[hybrid DFT (HSE06)] SrCu2Ga in C2/m: volume per atom = 21.4 A^3/atom; vs measured: SrCu2Ga (R-3m): volume = 20.96 Å³/atom (diffraction)
[DFT (PBEsol)] zincblende zinc(II) selenide, +2% biaxial strain in the (110) plane: volume per atom = 23.0 A^3/atom; vs measured: unstrained ZnSe (F-43m): volume = 22.55 Å³/atom (diffraction)
[HISS] ScMnAsO in P4/nmm, tetragonal, +1% biaxial strain in the (001) plane: volume per atom = 16.5 A^3/atom
[DFT (LDA)] AgZn2InO4 in I-42m, tetragonal, -3% uniaxial strain along [110]: volume per atom = 13.1 A^3/atom